{"compound": "CdGe2Br6", "space_group": "P-3m1, no. 164", "method": "rVV10", "average volume per atom [Å³ per atom]": 29.8}
{"compound": "ScLuO3", "space_group": "I4/mcm, no. 140", "method": "DFT-PBE", "average volume per atom [Å³ per atom]": 13.5}
{"compound": "ZnGeN2", "space_group": "R3m, no. 160", "system": "+0.8% equibiaxial strain in (0001)", "method": "DFT-PBEsol", "average volume per atom [Å³ per atom]": 11.7, "expt.": "unstrained ZnGeN2 (Pna21): volume = 11.40 Å³/atom (diffraction)"}
{"compound": "ordered Ge0.5Si0.5C", "space_group": "P-6m2, no. 187", "system": "+1.5% equibiaxial strain in (0001)", "method": "r2SCAN+rVV10", "average volume per atom [Å³ per atom]": 15.6}
{"compound": "GeSi2O6", "space_group": "C2, no. 5", "system": "uniaxial strain ∥ [001]: +1%", "method": "rigid-ion Morse (force field)", "average volume per atom [Å³ per atom]": 13.9}
{"compound": "GaAl2Sb2As", "space_group": "Imm2, no. 44", "system": "+0.5% equibiaxial strain in (001)", "method": "CHGNet 0.3.0 (machine-learned potential)", "average volume per atom [Å³ per atom]": 27.6}
{"compound": "ordered GaAs0.25Sb0.75", "space_group": "P-43m, no. 215", "method": "revPBE+D3(BJ)", "average volume per atom [Å³ per atom]": 27.0}
{"compound": "ordered In0.75Ga0.25Sb0.25As0.75", "space_group": "Pmm2, no. 25", "method": "DFT-PBEsol", "average volume per atom [Å³ per atom]": 28.3}
{"compound": "ordered Hf0.25Zr0.5Ti0.25N", "space_group": "C2/m, no. 12", "method": "DFT-r2SCAN", "average volume per atom [Å³ per atom]": 11.3}
{"compound": "ordered Si0.5Ge2.5N4", "space_group": "Pm, no. 6", "method": "DFT (LDA)", "average volume per atom [Å³ per atom]": 11.6}
{"compound": "Co3Fe2Ni", "space_group": "Pmm2, no. 25", "method": "DFT-PBEsol", "average volume per atom [Å³ per atom]": 10.7}
{"compound": "rock-salt HfN", "method": "revPBE", "average volume per atom [Å³ per atom]": 11.8, "expt.": "volume = 11.53 Å³/atom (diffraction)"}
{"compound": "NbC", "space_group": "P6_3mc, no. 186", "system": "at a pressure of 10 GPa", "method": "PET-OMat-S (machine-learned potential)", "average volume per atom [Å³ per atom]": 12.4, "expt.": "NbC (Fm-3m) at ambient pressure: volume = 11.16 Å³/atom (diffraction)"}
{"compound": "TiPtS4", "space_group": "P2/m", "system": "at 1.5 GPa", "method": "PBE+rVV10L", "average volume per atom [Å³ per atom]": 18.5}
{"compound": "ordered Sr0.5Ca0.5SnO3", "space_group": "P4/mmm, no. 123", "method": "DFT-PBE", "average volume per atom [Å³ per atom]": 13.6}
{"compound": "vacancy-ordered double perovskite Cs2SnCl6", "method": "DFT-r2SCAN", "average volume per atom [Å³ per atom]": 31.8, "expt.": "volume = 30.77 Å³/atom (diffraction)"}
{"compound": "SnGe", "space_group": "P3m1", "method": "GFN1-xTB (tight binding)", "average volume per atom [Å³ per atom]": 28.6}
{"compound": "Ca6BiSiN2", "space_group": "Fm-3m", "method": "AM05", "average volume per atom [Å³ per atom]": 22.2}
{"compound": "W5Mo2N7", "space_group": "P-6m2, no. 187", "system": "uniaxial strain ∥ [0001]: -2%", "method": "DFT-r2SCAN", "average volume per atom [Å³ per atom]": 10.2}
{"compound": "TaCu2Al", "space_group": "P4mm, no. 99", "method": "DFT-PBE", "average volume per atom [Å³ per atom]": 14.2}
{"compound": "AuPF4", "space_group": "Cmmm, no. 65", "method": "rev-vdW-DF2", "remark": "doubtful: it relaxed to a cell whose proportions differ from the given one's by over 8%", "average volume per atom [Å³ per atom]": 16.1}
{"compound": "TaSnS2", "space_group": "P6_3/mmc, no. 194", "method": "DFT-PBEsol", "average volume per atom [Å³ per atom]": 20.4, "expt.": "volume = 20.49 Å³/atom (diffraction)"}
{"compound": "MnCoGe", "space_group": "P6_3/mmc, no. 194", "method": "DFT-PBE", "average volume per atom [Å³ per atom]": 12.6}
{"compound": "Pt", "method": "WC", "average volume per atom [Å³ per atom]": 15.2, "expt.": "volume = 15.08 Å³/atom (diffraction)"}
{"compound": "ScAlO3", "space_group": "R3c, no. 161", "method": "DFT (LDA)", "average volume per atom [Å³ per atom]": 9.4, "expt.": "ScAlO3 (Pnma): volume = 9.30 Å³/atom (diffraction)"}
{"compound": "InGa2N3", "space_group": "I-4m2", "system": "-2% biaxial strain in the (001) plane", "method": "DFT-PBEsol", "average volume per atom [Å³ per atom]": 12.4}
{"compound": "ordered W0.25Mo0.75S2", "space_group": "Imm2, no. 44", "method": "PBE+D3(BJ)", "average volume per atom [Å³ per atom]": 17.3}
{"compound": "rhombohedral Sb", "space_group": "R-3m, no. 166", "method": "DFT-PBE", "average volume per atom [Å³ per atom]": 32.1, "expt.": "volume = 30.20 Å³/atom (diffraction)"}
{"compound": "Co2P", "space_group": "Fm-3m, no. 225", "system": "+1.5% equibiaxial strain in (001)", "method": "DFT-PBEsol", "average volume per atom [Å³ per atom]": 11.3, "expt.": "unstrained Co2P (Pnma): volume = 10.92 Å³/atom (diffraction)"}
{"compound": "ordered In0.75Al0.25N", "space_group": "Pm, no. 6", "system": "uniaxial strain ∥ [010]: -0.75%", "method": "DFT-PBE", "average volume per atom [Å³ per atom]": 14.4}
{"compound": "tetragonal BaTiO3", "space_group": "P4mm", "system": "-4.5% uniaxial strain along [001]", "method": "SevenNet-0 (machine-learned potential)", "average volume per atom [Å³ per atom]": 13.2, "expt.": "unstrained BaTiO3 (P4mm): volume = 12.81 Å³/atom (298 K, diffraction)"}
{"compound": "HfVO4", "space_group": "Pmn2_1, no. 31", "method": "PET-OMat-S (machine-learned potential)", "average volume per atom [Å³ per atom]": 13.0}